Simulation summary

Q: What does rigid-ion Morse (force field) give for TiSiO4 (P-6m2)?
A: The average volume per atom is 20 A^3/atom.

Q: What does DFT-PBE give for monoclinic In2Ge2O7 (+3.6% biaxial strain in the (010) plane)?
A: The average volume per atom is 14 A^3/atom.
As measured, unstrained In2Ge2O7 (C2/m) has a volume of 12.73 Å³/atom (300 K, diffraction).

Q: What does DFT-PBE give for HfZr4C2N3 (Cm) (-2.4% biaxial strain in the (001) plane)?
A: The average volume per atom is 12 A^3/atom.

Q: What does MACE-MPA-0+D3(BJ) (machine-learned potential) give for chalcopyrite CuGaSe2 (I-42d)?
A: The average volume per atom is 22 A^3/atom.
In experiments on CuGaSe2 (I-42d), the volume is 21.76 Å³/atom (293 K, diffraction).

Task: estimate the PBE+D3(BJ) result for SiO2 (I4/mcm).
Answer: average volume per atom 13 A^3/atom
In experiments on SiO2 (P3221), the volume is 12.55 Å³/atom (diffraction).

Q: What does GFN1-xTB (tight binding) give for TiMoS3 (P21/m) (-2.25% biaxial strain in the (001) plane) (remark: doubtful: it relaxed to a cell whose proportions differ from the given one's by over 8%)?
A: The average volume per atom is 18 A^3/atom.

Q: What does PET-OMAD-S (machine-learned potential) give for WTiO4 (Cmmm) (-1.5% biaxial strain in the (001) plane)?
A: The average volume per atom is 11 A^3/atom.

Q: What does DFT-PBE give for SrSn2Si2 (P-3m1)?
A: The average volume per atom is 27 A^3/atom.

Q: What does DFT-PBE give for PtRu3Ge2Si2 (Amm2)?
A: The average volume per atom is 14 A^3/atom.

Q: What does PET-MAD-S 1.6 (machine-learned potential) give for Bi2Al4O9 (Pbam) (-1% biaxial strain in the (001) plane)?
A: The average volume per atom is 12 A^3/atom.
Experimentally, unstrained Bi2Al4O9 (Pbam) has a volume of 11.87 Å³/atom (diffraction).

Q: What does DFT-PBEsol give for Hg4Se3S (P-43m) (-2.4% biaxial strain in the (001) plane)?
A: The average volume per atom is 28 A^3/atom.

Q: What does vdW-DF give for Co3TlN (Pm-3m) (no spin)?
A: The average volume per atom is 12 A^3/atom.

Task: estimate the PET-OMAD-S (machine-learned potential) result for GeSc2Se2Te2 (Imm2) (+0.5% uniaxial strain along [010]).
Answer: average volume per atom 26 A^3/atom

Q: What does rev-vdW-DF2 give for NiSe (P63mc)?
A: The average volume per atom is 19 A^3/atom.
Experiment gives NiSe (P63/mmc) a volume of 15.51 Å³/atom (diffraction).

Task: estimate the DFT-r2SCAN result for Co2NiSi6 (P-3m1) (-3.6% biaxial strain in the (0001) plane).
Answer: average volume per atom 12 A^3/atom

Task: estimate the DFT-PBEsol result for LaY3O6 (Cm) (+1.6% uniaxial strain along [001]).
Answer: average volume per atom 14 A^3/atom

Q: What does DFT-PBE give for WRu2Al (Fm-3m)?
A: The average volume per atom is 14 A^3/atom.

Q: What does DFT-r2SCAN give for HfTa2V4N7 (C2/m)?
A: The average volume per atom is 10 A^3/atom.

Task: estimate the PET-MAD-S 1.6 (machine-learned potential) result for GeSi3O8 (C2/m) (-3% biaxial strain in the (100) plane).
Answer: average volume per atom 8 A^3/atom

Q: What does RPBE give for rock-salt RbI?
A: The average volume per atom is 56 A^3/atom.
Measurements on it find a volume of 49.21 Å³/atom (diffraction).

Task: estimate the DFT (LDA) result for hexagonal MoP (at 5 GPa).
Answer: average volume per atom 14 A^3/atom
Experimentally, MoP (P-6m2) at ambient pressure has a volume of 14.35 Å³/atom (diffraction).

Task: estimate the DFT-PBE result for TlIn (P4/mmm).
Answer: average volume per atom 29 A^3/atom

Task: estimate the DFT-PBEsol result for AlNbO4 (P-4m2) (at 5 GPa).
Answer: average volume per atom 9 A^3/atom

Task: estimate the PBE+D3(BJ) result for ZrV2SSe5 (P3m1) (-3.6% biaxial strain in the (0001) plane).
Answer: average volume per atom 19 A^3/atom

Q: What does DFT (LDA) give for Mo2S3Se (P3m1) (+1.2% uniaxial strain along [1-100])?
A: The average volume per atom is 18 A^3/atom.

Task: estimate the MACE-MPA-0 (machine-learned potential) result for GaAlSb2 (R3m).
Answer: average volume per atom 30 A^3/atom

Task: estimate the AM05 result for Mg6S4SeTe (P3m1).
Answer: average volume per atom 25 A^3/atom

Task: estimate the PET-OMat-S (machine-learned potential) result for Mn2SeTe (Cm) (-1% biaxial strain in the (010) plane).
Answer: average volume per atom 29 A^3/atom

Q: What does SevenNet-0 (machine-learned potential) give for YIn3O6 (R3)?
A: The average volume per atom is 14 A^3/atom.

Task: estimate the SevenNet-l3i5 (machine-learned potential) result for InGaCuO4 (R3m) (-2% uniaxial strain along [0001]).
Answer: average volume per atom 12 A^3/atom

Task: estimate the DFT (LDA) result for ZrTiO4 (I-4m2) (-1.2% uniaxial strain along [110]).
Answer: average volume per atom 13 A^3/atom

Task: estimate the r²SCAN+D3(BJ) result for SnSiO4 (P-6m2).
Answer: average volume per atom 22 A^3/atom